LaGa2P3 (space group Pmm2, orthorhombic), no spin; r2SCAN+rVV10; V/N: 22.4 Å^3/atom
Ti3MoN5 (space group P21/m, monoclinic); DFT (r2SCAN); V/N: 10.2 Å^3/atom
Mn2FeGe(0 0 1) surface (space group I-4m2, tetragonal); DFT (r2SCAN); surface energy per unit area: 1.71 J/m²
Co9H7 (space group P-31m, trigonal); DFT (r2SCAN); K0: 174 GPa
Cr3Ge(1 1 1) surface (space group P4/mmm, tetragonal); DFT (r2SCAN); WF: 4.45 eV
brizziite (NaSbO3); AFQMC on cohesion (against r2SCAN); AFQMC correction to the cohesive energy: -0.03 eV per atom
ScFe2GeC (space group Cmcm, orthorhombic); DFT (r2SCAN); V/N: 13.1 Å^3/atom
Cu2V2O7 (space group P-1, triclinic); r2SCAN+U; net magnetic moment per magnetic atom with unconstrained spin directions: 0.00 Bohr magnetons
CuCo2O4 (space group I41/amd, tetragonal); r2SCAN+U; V/N: 9.2 Å^3/atom
chalcopyrite AgAlTe2; r2SCAN+rVV10; theoretical direct band gap: 1.71 eV [measured: band gap 2.27 eV (300 K, room-temperature measurement quoted from Tell et al.)]
α-NbO(PO4); DFT (r2SCAN); K0: 61 GPa
BaTmFe2O5 (space group Pmma, orthorhombic); r2SCAN+U; K0: 145 GPa